r2SCAN gives KCsSeF$_6$ (P312) (remark: doubtful) a hole mass (harmonic mean over directions) of 4.778 m_e.
PBEsol gives AlCo$_2$FeC (P4/mmm) a density of states within about 0.4 eV of the Fermi level of 0.818 states/eV per atom, a spin polarisation near the Fermi level of -16.09 % and a largest spin moment on one atom of 0.378 μB.
PET-OMAD-S (machine-learned potential) gives GaIn$_4$As$_4$Sb (I-4m2) ((001) biaxial strain, ε = +1.5%) (remark: without LO-TO splitting) a top optical phonon of 225 cm⁻¹.
PBE0-1/3+SOC gives KCsGe$_2$F$_6$ (Pm) a calculated band gap of 6.3 eV.
Experimentally, BeO (P63mc) has a shear modulus of 159.2 GPa, a Young's modulus of 310 GPa (wurtzite, ceramic, 298 K), a C11 of 461 GPa (bromellite), a C12 of 126.5 GPa (wurtzite, 298 K, ultrasonic), a C13 of 88.48 GPa (hexagonal, single crystal, 298 K) and a C33 of 491.6 GPa (single crystal, 300 K). PBEsol gives wurtzite beryllia (P6$_3$mc) a shear modulus (Hill average) of 154.1 GPa, a Young's modulus (Hill average) of 373.8 GPa, an elastic constant C11 of 435.5 GPa, an elastic constant C12 of 125.1 GPa, an elastic constant C13 of 89.36 GPa and an elastic constant C33 of 474.3 GPa.
Experimentally, LiSi (I41/a) has a formation enthalpy of -37 kJ/mol (at 298 K, from hydrogen sorption equilibria). vdW-DF-cx gives lithium monosilicide (P3m1) an energy of formation of -0.1 eV per atom.
r2SCAN gives Tl2PdHgBr6 (C2/m) a calculated smallest direct gap of 1.586 eV.
r2SCANh predicts that Ag2ZnSiSe2S2 (C2) has a calculated band gap of 2.4 eV.
optB88-vdW predicts that Cs2H2FCl3 (Fmm2) has a volume of 26 Å³ per atom.
GW (G0W0@r2SCAN) predicts that KGeO$_2$H (Cmcm) has a calculated band gap of 6.6 eV.
PBEsol gives Cd2HgZnSe4 (P-4m2) an energy of formation of -0.5 eV per atom.
PBEsol predicts that MgCd$_4$S$_4$Se (R3m) ((11-20) in-plane biaxial strain of +2.4%, no out-of-plane cell relaxation) has a lowest optical phonon at the zone centre (negative if imaginary) of 30.36 cm⁻¹.
r2SCAN gives Pb2GeSiO8 (C2/m) a volume of 11 Å³ per atom.
PBEsol gives Al$_6$TaNb (C2/m) (remark: doubtful) a resistivity at 300 K of 24 μΩ cm.
r2SCAN gives Mg3Pt2CuGa3 (P-62m) a density of 8.335 g/cm³, a mean distance to the nearest neighbour of 2.620 Å and a mean distance from the Cu site to its 9 nearest neighbours of 2.607 Å.
MACE-MPA-0 (machine-learned potential) predicts that Nb6GaBi (Pm-3) (remark: without LO-TO splitting) has a top optical phonon of 209 cm⁻¹.
HSE06 gives AgLaBaS$_3$ (Cmcm) ([001] axis strained by +3%, remaining dimensions unchanged) (remark: without LO-TO splitting) a top optical phonon of 263 cm⁻¹.
HSE06 gives PdPtRhNb (I-4m2) an energy of formation of -0.7 eV per atom.
HSE06+BSE predicts that LuCaNaH$_6$ (P-6) ((0001) biaxial strain, ε = -1%) (remark: doubtful) has a binding energy of the lowest direct exciton of 0.488 eV, an energy of the lowest bright exciton of 4.255 eV and a refractive index at 589 nm with excitons of 2.347.
PBEsol predicts that SnGe$_2$SiTe$_8$ (P-4) has an elastic constant C13 of 16.86 GPa, an elastic constant C33 of 28.49 GPa, an elastic constant C44 of 5.16 GPa, a Poisson's ratio (Hill average) of 0.325, a longitudinal speed of sound in a polycrystal of 2.016 km/s and a transverse speed of sound in a polycrystal of 1.027 km/s.
SG4 gives Cu$_2$SrGe$_2$ (I4/mmm) a volume of 18 Å³ per atom.
BEEF-vdW predicts that ZrSi$_2$CGe$_2$ (Imm2) has a volume of 19 Å³ per atom.
r2SCAN gives B$_2$Al$_4$AsSb$_5$ (P3m1) a volume of 25 Å³ per atom.
PBEsol gives PtNaRbF$_6$ (P312) a static permittivity of 5.
r2SCAN+rVV10 gives sodium metagallate (R-3m) ((0001) biaxial strain, ε = +1%) an energy relative to the unstrained cell of 2.388 meV/atom and a mean in-plane stress, positive in tension of 3.726 GPa.
r2SCAN gives CaSrBa$_2$O$_4$ (P2/m) a mean electron mass of 0.54 electron masses.
r2SCAN predicts that Zn5Si (P-62m) has a density of states within about 0.2 eV of the Fermi level of 0.287 states/eV per atom, a Drude plasma energy (mean over directions) of 8.287 eV, a Drude plasma energy (in the basal plane) of 7.652 eV, a Drude plasma energy (along c) of 9.430 eV, a resistivity times mean free path, ρλ (mean over directions) of 8.688 10⁻¹⁶ Ω m² and a resistivity times mean free path, ρλ (in the basal plane) of 9.888 10⁻¹⁶ Ω m².
PBEsol predicts that RuTi$_2$ScN (I4/mcm) has a lowest optical phonon at the zone centre (negative if imaginary) of -43.00 cm⁻¹.
PET-MAD-S 1.6 (machine-learned potential) gives CdZn$_2$Ge$_3$As$_6$ (C2) a volume of 24 Å³ per atom.
PBEsol predicts that MoRu2Ni (P-6m2) (at 6 GPa) has a resistivity at 300 K of 22 μΩ cm.
PET-OMAD-S (machine-learned potential) predicts that Zr4AlGa (I422) (remark: without LO-TO splitting) has a top optical phonon of 311 cm⁻¹.
HSE06 gives WVNb (P-3m1) (shear strain of +1.8% between the [0001] and [1-100] directions) a density of states within about 0.2 eV of the Fermi level of 0.840 states/eV per atom, an energy relative to the unstrained cell of 0.818 meV/atom and a shear stress of 0.671 GPa.